Calculated properties

1. Pt4EuB (P6/mmm): PBE+U unit-cell parameter a 5.566 Å, c lattice constant 7.580 Å; vs experiment: a = 5.617, c = 7.44 Å (293 K, diffraction)
2. CGeSi4 (Imm2): PBEsol unit-cell parameter a 3.587 Å, b-axis lattice constant 3.593 Å, c lattice constant 15.51 Å, D_calc 3.273 g/cc, mean NN distance 2.169 Å, shortest Ge–neighbor distance in the first coordination shell 2.318 Å
3. Ni4MgS8 (R-3m): PBE unit-cell parameter a 6.745 Å, c lattice constant 17.99 Å, D_calc 3.624 g/cc, mean NN distance 2.301 Å
4. ordered Sn0.5Ge0.5Si2N4 (Pm), uniaxially strained by -3% along [001]: PBEsol unit-cell parameter a 7.763 Å, b-axis lattice constant 3.024 Å, c lattice constant 7.664 Å, D_calc 4.310 g/cc, mean NN distance 1.756 Å, shortest N–neighbor distance in the first coordination shell 1.688 Å
5. ordered BaSi1.5Ge0.5 (Imm2), uniaxially strained by +1.5% along [010]: PBEsol unit-cell parameter a 4.529 Å, b-axis lattice constant 4.786 Å, c lattice constant 14.18 Å, D_calc 4.664 g/cc, mean NN distance 2.677 Å, shortest Si–neighbor distance in the first coordination shell 2.334 Å
6. Na2H2OSe (Pm), at 4 GPa: LDA unit-cell parameter a 3.487 Å, b-axis lattice constant 3.755 Å, c lattice constant 5.905 Å, D_calc 3.118 g/cc, mean NN distance 1.573 Å, shortest H–neighbor distance in the first coordination shell 0.978 Å
7. SnTi3 (Cmcm), +1% biaxial strain parallel to (010): PBE unit-cell parameter a 5.830 Å, b-axis lattice constant 10.39 Å, c lattice constant 4.794 Å, D_calc 6.000 g/cc, mean NN distance 2.867 Å, shortest Ti–neighbor distance in the first coordination shell 2.825 Å; vs experiment: SnTi3 (Cmcm): a = 5.87, b = 10.37, c = 4.76 Å (93 K, powder X-ray diffraction, on the paper's own axes); unstrained SnTi3 (P63/mmc): density = 6 g/cm³
8. ordered W0.5Mo0.5Se1.5Te0.5, freestanding sheet: r2SCAN unit-cell parameter a 3.375 Å, b-axis lattice constant 5.843 Å, mean NN distance 2.564 Å, out-of-plane distance between the outermost atoms 3.531 Å
9. TiCrCN (Cm), +1.2% biaxial strain parallel to (001): PBEsol unit-cell parameter a 5.122 Å, b-axis lattice constant 3.027 Å, c lattice constant 5.020 Å, D_calc 5.730 g/cc, mean NN distance 2.065 Å, shortest Ti–neighbor distance in the first coordination shell 2.096 Å
10. SnTi2Ba3O9 (Pmm2): PBE unit-cell parameter a 4.076 Å, b-axis lattice constant 12.16 Å, c lattice constant 4.200 Å, D_calc 6.145 g/cc, mean NN distance 2.134 Å, shortest Sn–neighbor distance in the first coordination shell 2.038 Å
11. VTaN2 (P-6m2), +1% biaxial strain parallel to (0001): r2SCAN unit-cell parameter a 2.887 Å, c lattice constant 5.507 Å, D_calc 10.86 g/cc, mean NN distance 2.140 Å, shortest V–neighbor distance in the first coordination shell 2.117 Å, maximum first-shell bond length around vanadium 2.117 Å
12. V7WCN5 (Amm2): r2SCAN unit-cell parameter a 5.836 Å, b-axis lattice constant 5.801 Å, c lattice constant 8.157 Å, D_calc 7.486 g/cc, mean NN distance 2.011 Å, shortest C–neighbor distance in the first coordination shell 1.878 Å
13. InAg2 (P6_3/mmc), at p = 10 GPa: PBE unit-cell parameter a 4.678 Å, c lattice constant 5.647 Å, D_calc 10.26 g/cc, mean NN distance 2.742 Å, shortest In–neighbor distance in the first coordination shell 2.701 Å, maximum first-shell bond length around indium 3.048 Å
14. AlW3Mo4 (P2): r2SCAN unit-cell parameter a 2.732 Å, b-axis lattice constant 8.901 Å, c lattice constant 5.239 Å, D_calc 12.76 g/cc, mean NN distance 2.701 Å, angle between the a and c axes of the conventional cell 100.6 °
15. Li6S2HI (C2): PBEsol unit-cell parameter a 6.664 Å, b-axis lattice constant 6.034 Å, c lattice constant 9.033 Å, D_calc 2.150 g/cc, mean NN distance 2.205 Å, angle between the a and c axes of the conventional cell 96.30 °
16. AlCo2Mo (P4/mmm): PBE unit-cell parameter a 2.719 Å, c lattice constant 6.623 Å, D_calc 8.166 g/cc, mean NN distance 2.499 Å
17. SnIn3Au2Pd2 (Amm2), uniaxially strained by +2.4% along [001]: LDA unit-cell parameter a 4.199 Å, b-axis lattice constant 6.792 Å, c lattice constant 21.30 Å, D_calc 11.70 g/cc, mean NN distance 2.764 Å, shortest In–neighbor distance in the first coordination shell 2.736 Å
18. Cu2LaGe2 (I4/mmm), at p = 8 GPa: LDA unit-cell parameter a 4.056 Å, c lattice constant 9.758 Å, D_calc 8.508 g/cc, mean NN distance 2.516 Å, average nearest-neighbor distance at the 4-coordinate Cu site 2.366 Å; vs experiment: Cu2LaGe2 (CeAl2Ga2 type, I4/mmm) at ambient pressure: a = 4.265, c = 10.17 Å
19. Cd2Hf3Ca3C2 (P-4m2), +1.5% biaxial strain parallel to (001): r2SCAN unit-cell parameter a 4.743 Å, c lattice constant 9.593 Å, D_calc 6.959 g/cc, mean NN distance 2.523 Å, shortest C–neighbor distance in the first coordination shell 2.175 Å, maximum first-shell bond length around carbon 2.622 Å
20. RuCoSi4 (R-3m): PBEsol unit-cell parameter a 3.737 Å, c lattice constant 20.23 Å, D_calc 5.547 g/cc, mean NN distance 2.301 Å
21. MnSiN2 (Pna2_1), +0.5% biaxial strain parallel to (010): r2SCAN unit-cell parameter a 5.263 Å, b-axis lattice constant 6.423 Å, c lattice constant 5.100 Å, D_calc 4.278 g/cc, mean NN distance 1.831 Å, shortest N–neighbor distance in the first coordination shell 1.737 Å; vs experiment: MnSiN2 (Pna21): a = 5.271, b = 6.521, c = 5.071 Å (diffraction, on the paper's own axes); unstrained MnSiN2 (β-NaFeO2 type, Pna21): density = 4.22 g/cm³ (directly measured, not X-ray)
22. Ta2ZnNi3O9 (P3c1): PBE+U unit-cell parameter a 5.181 Å, c lattice constant 14.22 Å
23. PtPd2Ni3Si3 (Amm2), +1.6% biaxial strain in the (010) plane: PBE unit-cell parameter a 3.565 Å, b-axis lattice constant 10.43 Å, c lattice constant 6.287 Å, D_calc 9.496 g/cc, mean NN distance 2.366 Å, shortest Si–neighbor distance in the first coordination shell 2.314 Å
24. AuCoNbY (Amm2): r2SCAN unit-cell parameter a 3.993 Å, b-axis lattice constant 3.374 Å, c lattice constant 11.15 Å, D_calc 9.675 g/cc, mean NN distance 2.655 Å, shortest Co–neighbor distance in the first coordination shell 2.626 Å